DFT results

tetragonal PbAl₂ZrO₆ (P4/mmm) by DFT-PBEsol => cell volume per atom 10.1 Å3/atom
cubic Mg₄Mn₁₂CdGa₁₂ (I4̄3m) by DFT-PBE => E_f 0.00 eV atom⁻¹
tetragonal PFeO₃ (P4mm), under 5 GPa by LDA+U => maximum spin magnetic moment on a single atom 3.970 Bohr magnetons
ScAlN2 (R-3m) by DFT-PBEsol => cell volume per atom 9.7 Å3/atom
Pb2HfTiO6 (P4/mmm), at 4 GPa by TPSS => calculated bandgap energy 1.71 eV
rhombohedral AlGa₃O₆ (R3), (101̄0) in-plane biaxial strain of -0.8% by DFT-PBEsol => cell volume per atom 9.3 Å3/atom
bcc potassium by DFT-PBE => cell volume per atom 73.1 Å3/atom [experimental value: volume 71.77 Å³/atom (66 K, diffraction)]
monoclinic LiAg₇O₄ (C2/m), +3% (100) biaxial strain, out-of-plane dimension fixed by PBE0@PBE => calculated bandgap energy 1.97 eV
monoclinic InAl₃As₄ (Pm) by DFT (r2SCAN) => mean As-site bond distance (CN = 4) 2.505 Å
D019 Ti3In (P63/mmc) by DFT (r2SCAN) (remark: doubtful) => near-Fermi-level density of states (DOS, window half-width ≈ 0.2 eV) 0.743 states/eV per atom
LiCuO (Cmcm) by SevenNet-l3i5 (machine-learned potential) => cell volume per atom 13.1 Å3/atom [experimental value: LiCuO (I4/mmm): volume 11.50 Å³/atom (diffraction)]
cubic BaSnHfTiO₆ (F4̄3m) by RPBE => electron effective mass 0.78 m_e
rhombohedral YLuScAlO₆ (R3) by DFT-PBEsol => harmonic average of the effective mass of holes over crystal directions 1.887 m_e
Mn (Fm-3m), at 8 GPa by rSCAN (remark: doubtful) => near-Fermi-level density of states (DOS, window half-width ≈ 0.2 eV) 1.346 states/eV per atom, average Fermi velocity 4.244 10⁵ m/s
monoclinic SnGeSi₂O₈ (Pm) by DFT-PBEsol => minimum distance from O to its nearest neighbors 1.780 Å, first-shell O bond distance (max.) 2.088 Å
monoclinic HfSnGe₄Si₂O₁₆ (C2/m), shear strain of +4.5% between the [001] and [010] directions by PET-OMAD-S+D3(BJ) (machine-learned potential) => strain-induced change in total energy 7.830 meV per atom, shear stress σs 5.779 GPa
orthorhombic niobium pentoxide (Nb₂O₅) (Pbam) by RPBE (remark: doubtful: it includes the strain energy of another functional's geometry) => E_f -2.54 eV atom⁻¹ [experimental value: Nb2O5 (phase not stated): formation enthalpy -463.2 kcal/mol (298 K)]
tetragonal LiMg₁₄MnO₁₆ (P4/mmm) by DFT-PBE => net spin moment 0.12 μB/atom
Ga2AlPAs2 (I-4m2), +3% biaxial strain in the (001) plane, other dimensions held by optB88-vdW => strain-induced change in total energy 18.38 meV per atom, ⟨σ∥⟩ (tension positive) 3.991 GPa
hexagonal Y₅AlN₆ (P6̄m2) by AM05 (remark: doubtful: it includes the strain energy of another functional's geometry) => E_f -1.43 eV atom⁻¹
tetragonal LiEuPdSi₂ (P4/nmm) by PBE+U => cell volume per atom 19.4 Å3/atom
tetragonal yttrium tantalate (YTaO₄) (P4̄m2) by hybrid DFT (HSE06) => calculated Eg (direct) 4.378 eV [experimental value: YTaO4 (C2/c): optical gap 5.0 eV (single crystal, absorption edge from Tauc plots of polarized transmittance)]
monoclinic YAlTaNbO₈ (P2), at the lattice parameters of YScTaNbO₈ by mBJ => harmonic average of the effective mass of holes over crystal directions 2.432 m_e
InGa3Se3S (P3m1), +1.2% biaxial strain in the (0001) plane by SevenNet-l3i5+D3(BJ) (machine-learned potential) => strain-induced change in total energy 2.270 meV per atom, ⟨σ∥⟩ (tension positive) 1.183 GPa
SiGe (P-3m1), +4.5% biaxial strain in the (0001) plane by revPBE => strain-induced change in total energy 45.36 meV per atom, ⟨σ∥⟩ (tension positive) 6.603 GPa
bütschliite K₂CaC₂O₆, (0001) in-plane biaxial strain of -3% by mBJ (remark: doubtful) => harmonic average of the effective mass of holes over crystal directions 2.857 m_e
trigonal B₃NP₂ (P3m1) by DFT-PBEsol => E_f -0.31 eV atom⁻¹
cubic aluminum nitride (AlN) (F4̄3m) by DFT (LDA) => Poisson's ratio (Hill) 0.240, empirically estimated Vickers hardness 19.35 GPa, vL (polycrystal) 10.57 km/s, polycrystalline shear wave velocity 6.187 km/s, θD from the mean sound velocity 942.8 K [experimental value: AlN (hexagonal, P63mc): Poisson's ratio 0.25 (ceramic); AlN (phase not stated): Knoop hardness 12 GPa (1 kg load); AlN (wurtzite, P63mc): longitudinal speed of sound 10127 m/s, transverse speed of sound 6333 m/s, Debye temperature 950 K (0 K, calorimetric)]
SrCuPbO4 (I4mm) by DFT (r2SCAN) => near-Fermi-level density of states (DOS, window half-width ≈ 0.2 eV) 0.303 states/eV per atom
mariinskite (beryllium chromite) by PBE+U => maximum spin magnetic moment on a single atom 3.000 Bohr magnetons [experimental value: ordered moment 2.8 μB (olivine, for Cr, Cr II site, neutron diffraction)]
trigonal Mg₈S₄Se₃Te (P3m1), +2.25% (0001) biaxial strain, out-of-plane dimension fixed by DFT-PBE => harmonic average of the effective mass of holes over crystal directions 0.500 m_e, strain-induced change in total energy 8.580 meV per atom, ⟨σ∥⟩ (tension positive) 2.289 GPa
orthorhombic B₄P₂AsSb (Pmm2), ε_[001] = +2%, uniaxial by GFN1-xTB (tight binding) (remark: without LO-TO splitting) => top zone-centre optical mode 730 cm⁻¹